[PBEsol] gamma-HMnO2 (No. 14): V/N = 8 A^3/atom; vs observed: volume 8.45 Å³/atom (diffraction)
[MACE-MPA-0 (machine-learned potential)] RuCuBaYO5 (No. 99): V/N = 13 A^3/atom
[PET-OMAD-S (machine-learned potential)] HfZrO4 (Pc), at 3 GPa: V/N = 11 A^3/atom
[LDA] NbTaC2 (No. 174), (0001) in-plane biaxial strain of -1.5%: V/N = 12 A^3/atom
[PBEsol] HfAl2CaO6 (No. 155): V/N = 10 A^3/atom
[SevenNet-l3i5 (machine-learned potential)] Co9Pt2Mn (No. 164): V/N = 12 A^3/atom
[PBEsol] GaIn2N3 (No. 156): V/N = 14 A^3/atom
[MEAM (force field)] Ni3Co3Fe2 (No. 99), uniaxial [110] strain of -2.25%: V/N = 11 A^3/atom
[r2SCAN] dimolybdenum nitride (No. 141): V/N = 12 A^3/atom; vs observed: volume 11.76 Å³/atom (diffraction)
[PBEsol] Ga3N2P (P3m1): V/N = 14 A^3/atom
[PBEsol] Hf2PbSrO6 (No. 123): V/N = 14 A^3/atom
[PBEsol] Ti3HfO8 (No. 65), uniaxial [010] strain of -0.75%: V/N = 11 A^3/atom
[MACE-MPA-0+D3(BJ) (machine-learned potential)] rutile germanium dioxide (No. 136), at 8 GPa: V/N = 9 A^3/atom; vs observed: GeO2 (P42/mnm) at ambient pressure: volume 9.26 Å³/atom (diffraction)
[PBEsol+D3] NaNO2 (Imm2), -1% uniaxial strain along [010]: V/N = 13 A^3/atom; vs observed: unstrained NaNO2 (Imm2): volume 13.00 Å³/atom (30 K, diffraction)
[PET-OMat-S (machine-learned potential)] PtTa4C4Sn (No. 156): V/N = 16 A^3/atom
[PBEsol] NbTi2N3 (No. 12), (001) in-plane biaxial strain of -3%: V/N = 9 A^3/atom
[r2SCAN] half-Heusler YPdSb (F-43m): V/N = 24 A^3/atom
[r²SCAN+D3(BJ)] LiKTe (No. 129): V/N = 29 A^3/atom; vs observed: volume 30.12 Å³/atom (diffraction)
[r²SCAN+rVV10] PbCdSe2 (No. 187): V/N = 35 A^3/atom
[PBEsol] NaInO2 (R-3m): V/N = 15 A^3/atom
[MS2] MgCaAsI (No. 25): V/N = 37 A^3/atom
[PBE] Zr2S3Te (No. 166): V/N = 26 A^3/atom
[LDA] BaCu2Se2 (I4/mmm): V/N = 20 A^3/atom; vs observed: volume 21.52 Å³/atom (diffraction)
[PBE+D3(BJ)] MgZnO2 (P3m1), P3m1 order with 38% unlike pairs: V/N = 12 A^3/atom